r2SCAN+U+rVV10 gives manganese tin vanadium oxide (MnSnVO<sub>6</sub>) (space group Pbcn, No. 60) an atomic volume of 10.2 Å³/atom.
r2SCAN predicts that yttrium titanium nitride (YTi<sub>3</sub>N<sub>5</sub>) (space group Cmcm, No. 63) has an atomic volume of 10.7 Å³/atom.
r2SCAN predicts that gold scandium oxide (AuScO) (space group P-1, No. 2) has an atomic volume of 15.7 Å³/atom.
r2SCAN predicts that SrW3 (space group P21/m) has an atomic volume of 21.3 Å³/atom.
r2SCAN predicts that MnGeO<sub>3</sub> (space group R3c, No. 161) has an atomic volume of 9.8 Å³/atom. In experiments on MnGeO3 (Pbca), the volume is 12.20 Å³/atom (diffraction).
r2SCAN predicts that strontium scandium arsenide (Sr<sub>3</sub>ScAs<sub>3</sub>) (space group Pnma, No. 62) has an atomic volume of 29.9 Å³/atom.
r2SCAN+rVV10 gives HfP<sub>2</sub>Se<sub>7</sub> (space group C2, No. 5) an atomic volume of 30.5 Å³/atom.
r2SCANh gives Ti<sub>2</sub>P<sub>4</sub>TeSe<sub>11</sub> (space group P1, No. 1) an atomic volume of 28.1 Å³/atom.
r2SCAN+rVV10 predicts that Ta3Bi (space group P4/mmm) has an atomic volume of 21.2 Å³/atom.
r2SCAN+U predicts that nickel cobalt oxide (NiCoO<sub>3</sub>) (space group Fddd, No. 70) has an atomic volume of 10.0 Å³/atom.
r2SCAN+rVV10 gives Cu2PSe4F (space group C2221) an atomic volume of 21.8 Å³/atom.
r2SCAN gives intermetallic Cu<sub>3</sub>Sn<sub>2</sub> (space group P-6m2, No. 187) an atomic volume of 17.2 Å³/atom.
r2SCAN+rVV10 gives zinc aluminum arsenide (Zn<sub>3</sub>AlAs<sub>3</sub>) (space group Cm, No. 8) an atomic volume of 20.7 Å³/atom.
r2SCAN+rVV10 predicts that silver titanium sulfide (Ag<sub>5</sub>TiS<sub>4</sub>) (space group P-1, No. 2) has an atomic volume of 18.7 Å³/atom.
r2SCAN+rVV10 predicts that manganese tin sulfide (MnSnS<sub>2</sub>) (space group Pm, No. 6) has an atomic volume of 23.5 Å³/atom.
r2SCAN predicts that intermetallic ZrCo<sub>4</sub>Rh<sub>5</sub> (space group P4/m, No. 83) has an atomic volume of 13.6 Å³/atom.